First-principles data

r²SCAN+rVV10 predicts that FeCoRhSbAs4 in P63mc has a largest atom-resolved magnetic moment of 2.57 μB, a saturation magnetisation μ_0M_s of 0.00 T, a magnitude of the spin polarisation of the Fermi-level density of states of 0.00 % and a lowest energy among non-FM spin configurations, referenced to FM of -6 meV per magnetic atom.
r²SCAN+rVV10 predicts that Rb$_{7}$InGe$_{8}$Te$_{12}$ in R3 has a crystallographic density D$_{x}$ of 4.67 g/cm3, an energy relative to competing phases of 135 meV atom⁻¹ and an E$_{coh}$ of 3.02 eV/atom.
r²SCAN+U predicts that NiCrO$_{4}$ in Cmcm has a V/N of 11.6 Å³ per atom. Experimentally, it has a volume of 11.51 Å³/atom (diffraction).
r2SCAN predicts that TlGeSe$_{3}$ in Cc has a formation energy per atom of -0.34 eV/atom.
r²SCAN+rVV10 predicts that BaPb$_{2}$ in P$\bar{3}$m1 has an incompressibility of 35 GPa.
derived from DFT (r²SCAN) gives NaLi$_{2}$Ti$_{3}$H$_{3}$F$_{18}$ in P1 a band gap of the r2SCAN starting point for G0W0 of 5.03 eV.
r²SCAN+rVV10 gives Mg$_{2}$BeB$_{2}$C$_{3}$(111) surface in Amm2 a specific surface energy of 1.43 J m⁻².
r²SCAN+D4 gives Li2CdGe in F-43m a formation energy per atom of -0.32 eV/atom.
r2SCAN predicts that Nb$_{2}$Mn$_{3}$Al(11$\bar{2}$3) surface in P6$_{3}$/mmc has a specific surface energy of 2.39 J m⁻².
r²SCAN+rVV10 gives FeTe in I$\bar{4}$m2 a formation energy per atom of 0.09 eV/atom.
r2SCAN predicts that SrMgMn$_{2}$O$_{3}$Te in I4mm has a V/N of 16.2 Å³ per atom.
r²SCAN+rVV10 gives ScMn$_{3}$P$_{3}$ in P$\bar{3}$1m a net magnetization of 0.00 μB/atom.
G0W0 from r²SCAN (with r²SCAN's spin-orbit coupling added) predicts that ZrSe2S in P21/m has a computed smallest direct gap from G0W0 with spin-orbit coupling of 1.54 eV and a computed E$_{g}$,dir − E$_{g}$ (G0W0+SOC) of 0.07 eV.
r2SCAN predicts that Sc$_{2}$WO$_{5}$ in Pmm2 has a crystallographic density D$_{x}$ of 5.78 g/cm3, an energy relative to competing phases of 265 meV atom⁻¹, an E$_{coh}$ of 6.73 eV/atom and a N(E$_{F}$) of 0.26 per eV per atom.
r2SCAN gives SrFe$_{4}$Si$_{2}$P$_{2}$ in C2/m (remark: the magnetic order is undecided) a net magnetization of 0.00 μB/atom.
r2SCAN gives U$_{2}$NiIr$_{3}$ in P6$_{3}$/mmc a formation energy per atom of -0.59 eV/atom.
r2SCAN predicts that the (112) surface of Mo5B3 in I4/mcm has a specific surface energy of 3.04 J m⁻².
r2SCAN gives MgThN$_{2}$ in P3m1 a crystallographic density D$_{x}$ of 7.26 g/cm3, an energy relative to competing phases of 96 meV atom⁻¹ and an E$_{coh}$ of 5.67 eV/atom.
r2SCAN predicts that Sr$_{2}$YPSe$_{6}$ in P2$_{1}$ has a V/N of 29.9 Å³ per atom.
r²SCAN+DMFT at 600 K with a fixed double counting gives Ni$_{4}$PdPt in Amm2 (double counting: fixed, kelvin: 600) a magnetic-ion contribution to the states at the poorer edge of the DMFT gap (0 if there is no gap or a wide band sets it) of 0.00 %.
r²SCAN+rVV10 predicts that Pt2GaSe5F in Pmmn has a formation energy per atom of -0.76 eV/atom.
r²SCAN+rVV10 predicts that LaPO4 in I41/a (no spin) has a V/N of 12.3 Å³ per atom. Experiment gives LaPO4 (P21/c) a volume of 12.74 Å³/atom (diffraction).
r2SCAN predicts that Sr3WP4 in C2/m has a computed electronic band gap of 0.00 eV.
r2SCAN gives ordered TiGe$_{0.5}$Si$_{0.5}$ in Pmc2$_{1}$ a formation energy per atom of -0.70 eV/atom.
r2SCAN predicts that Ba$_{3}$RuP$_{3}$ in C2/m has a crystallographic density D$_{x}$ of 4.64 g/cm3, an energy relative to competing phases of 327 meV atom⁻¹, an E$_{coh}$ of 4.10 eV/atom and a N(E$_{F}$) of 0.66 per eV per atom.
r2SCAN gives Ti$_{2}$Mo$_{2}$C$_{3}$(201) surface in C2/m a work function φ of 3.89 eV.
r2SCAN gives MgGa$_{2}$GeO$_{6}$ in C2/c a formation energy per atom of -2.18 eV/atom.
r²SCAN+rVV10 predicts that LaGeP$_{2}$ in P2$_{1}$ has a V/N of 22.3 Å³ per atom.
HSE06 gives Li$_{4}$Tc$_{2}$ON$_{4}$ in Pmma a V/N of 9.6 Å³ per atom.
r²SCAN+rVV10 predicts that NiTi$_{2}$Te$_{5}$ in C2/m has a V/N of 24.9 Å³ per atom.
r2SCAN gives the (10-11) surface plane of Cs2RbK6P3 (cesium rubidium potassium phosphide) in P-3m1 (remark: may be polar) a specific surface energy of 0.40 J m⁻².
an optimally tuned hybrid (PBE-based, with a spin-orbit correction) predicts that RbPO$_{3}$ in P2$_{1}$/c has a computed lowest direct band gap minus fundamental band gap from the optimally tuned hybrid of 0.00 eV.